Simulation summary

| Compound | Space group | System | lab value | Functional | Remark | Calculated band gap [eV] |
|---|---|---|---|---|---|---|
| TiSi2C3 | No. 25 | - | - | HSE03 | - | 1.84 |
| MgCoNi2C | No. 123 | - | - | LDA (VWN) | - | 0.00 |
| TaZn2Si | No. 123 | - | - | AM05 | - | 0.00 |
| TaZrCN | No. 25 | - | - | hybrid DFT (HSE06) | - | 0.00 |
| Ca2WO5 | No. 12 | lattice parameters set to Sr2WO5 values | - | hybrid DFT (HSE06) | - | 3.62 |
| Li4HCl2Br | No. 10 | - | - | DFT-PBEsol | - | 3.81 |
| α-PbO2-type SnO2 | No. 60 | - | SnO2 (Pbcn): band gap 3.74 eV (film, optical transmission) | hybrid DFT (HSE06) | - | 3.16 |
| Al7P2Bi3Sb2 | R3m | - | - | AM05 | - | 0.00 |
| BaSrCdTeO6 | No. 8 | lattice parameters set to BaSrZnTeO6 values | - | RS-DDH | - | 4.42 |
| MnCo3 | R-3m | - | - | PBEsol+DMFT | - | 0.00 |
| Ge4Si3C | No. 6 | under biaxial strain of -1.2% in the (100) plane | - | SG4 | - | 0.00 |
| ZrS2 | No. 227 | - | ZrS2 (1T octahedral layered, P-3m1): band gap 1.68 eV | r2SCANh | - | 1.30 |
| PbCr2I6 | No. 12 | - | - | r2SCAN+rVV10 | doubtful: the gap is so narrow that the bands may be crossed or inverted | 0.09 |
| MgCdZn2Se4 | No. 121 | - | - | hybrid DFT (HSE06) | - | 2.35 |
| La4Mg3Ga | No. 166 | uniaxially strained by +3% along [1-100], zero transverse strain | - | DFT-PBEsol | - | 0.00 |
| K2InBiBr6 | No. 146 | - | - | hybrid DFT (HSE06) | - | 2.55 |